Ga3AlSb4 (P-43m, cubic), at p = 8 GPa by PBEsol → lowest optical phonon at the zone centre (negative if imaginary) 24.11 cm⁻¹, mean lattice thermal conductivity at 300 K 13.49 W/(m K), mean lattice thermal conductivity at 300 K with a single isotope of each element 13.65 W/(m K)
HfTaZn2 (P4/mmm, tetragonal) by HSE06 → calculated band gap 0.00 eV
sphalerite-type CdTe, -1.6% strain applied along the [110] axis by DD-RSH-CAM+SOC → calculated smallest direct gap 1.483 eV; vs measured: unstrained CdTe (F-43m): band gap 1.56 eV (0 K)
Ag2Al2Se3Te (C2, monoclinic), (001) in-plane biaxial strain of -1% by r2SCAN (remark: without LO-TO splitting) → highest zone-center phonon frequency 358 cm-1
Pb2ZnSeTe2 (I-4m2, tetragonal) by LAK → hole mass (harmonic mean over directions) 0.579 m_e
ScRh2Cu (P4/mmm, tetragonal) by BEEF-vdW → density of states within about 0.2 eV of the Fermi level 1.271 states/eV per atom, mean Fermi velocity 2.683 10⁵ m/s, shear modulus (Hill average) 52.39 GPa, Young's modulus (Hill average) 140.7 GPa, elastic constant C11 199.7 GPa, elastic constant C12 109.7 GPa
EuMgZnAl (F-43m, cubic), at p = 1.5 GPa by r2SCAN (remark: without LO-TO splitting) → highest zone-center phonon frequency 246 cm-1
Ni3Pd (Fmmm, orthorhombic) by PBEsol+DMFT → largest lasting moment of a d shell in the paramagnet 0.474 μB, largest instantaneous moment of a d shell 1.046 μB, mass enhancement of the quasiparticles 2.703
BeCdSe2 (P-4m2, tetragonal), at the lattice parameters of BeZnSe2 by HSE06 → calculated smallest direct gap 3.053 eV
cubic BaF2 (Fm-3m), started as fluorite by PBEsol → volume 19.3 Å³/atom; vs measured: volume 19.86 Å³/atom (diffraction)
Y2TiRh3 (P4/mmm), on the lattice of Sc2TiRh3 by r2SCAN → resistivity from phonons at 300 K (in the basal plane) 31.97 μΩ cm, resistivity from phonons at 300 K (along c) 27.59 μΩ cm, electron-phonon coupling constant λ 0.577, electrons' mean free path at 300 K 4.502 nm
rock-salt HfN (Fm-3m), -1% biaxial strain in the (111) plane by r2SCAN+D3(BJ)-ATM+SOC → volume 11.4 Å³/atom; vs measured: unstrained HfN (Fm-3m): volume 11.53 Å³/atom (diffraction)